| Crystal | Space group | expt. | Method | Volume [Å³/atom] |
|---|---|---|---|---|
| strontium palladium arsenide (Sr$_{2}$Pd$_{4}$As$_{3}$) | I$\bar{4}$m2 | - | r²SCAN | 20.8 |
| TbPd2Sn | Fm-3m | volume 19.10 Å³/atom (diffraction) | r²SCAN | 19.3 |
| Y-Ag-Bi compound Y$_{6}$Ag$_{5}$Bi | Immm | - | r²SCAN | 24.8 |
| CaAgTaS4 | Cmcm | - | r²SCAN+rVV10 | 24.8 |
| K$_{2}$FeCO$_{7}$P | P2$_{1}$/m | - | r²SCAN+U | 14.9 |
| C14 Be$_{2}$Fe | - | volume 8.84 Å³/atom (diffraction) | r²SCAN | 8.6 |
| Fe$_{2}$OBr$_{2}$ | Fddd | - | r²SCAN+U | 18.8 |
| Li2PdRhF8 | Cmmm | - | r²SCAN | 11.3 |
| mercury manganese bromide (HgMn$_{4}$Br$_{8}$) | R$\bar{3}$m | - | r²SCAN+U+rVV10 | 35.3 |
| platinum silicide (Pt$_{3}$Si) | P4/mbm | - | r²SCAN | 14.7 |
| CeScSi3 | Cmcm | - | r²SCAN | 19.3 |
| TiPd3In2 | P4/mmm | - | r²SCAN | 16.9 |
| cesium lithium niobium fluoride (CsLiNbF$_{6}$) | P312 | - | r²SCAN | 18.4 |
| tantalum(IV) telluride (TaTe$_{2}$) | P6$_{3}$/mmc | TaTe2 (C2/m): volume 26.32 Å³/atom (diffraction) | r²SCAN+rVV10 | 27.2 |
| Ca-Cu-Ag compound Ca$_{4}$Cu$_{2}$Ag$_{5}$ | P2/m | - | r²SCAN | 22.6 |
| TiCa$_{5}$N$_{4}$F$_{2}$ | Amm2 | - | r²SCAN | 15.6 |
| Y-Pt-Ga compound YPt$_{3}$Ga$_{3}$ | R$\bar{3}$ | - | r²SCAN | 17.7 |
| Zr2Ni4GaAl | P-3m1 | - | r²SCAN | 14.4 |
| Ag-Al compound AgAl | P2$_{1}$/m | AgAl (R-3m): volume 17.18 Å³/atom (diffraction) | r²SCAN | 16.8 |
| Hf-Ru-Ir compound Hf$_{6}$Ru$_{5}$Ir | Immm | - | r²SCAN | 16.9 |
| KPu2F6 | I4/mmm | - | r²SCAN+U | 16.9 |
| ZnCo(HPO$_{3}$)$_{2}$·5H$_{2}$O | P$\bar{1}$ | - | r²SCAN+U | 9.9 |
| C$_{14}$H$_{19}$NO | P2$_{1}$ | - | r²SCAN+rVV10 | 8.3 |
| Sb2(PO4)3 | R-3 | Sb2(PO4)3 (P21/c): volume 12.75 Å³/atom (293 K, diffraction) | r²SCAN | 13.6 |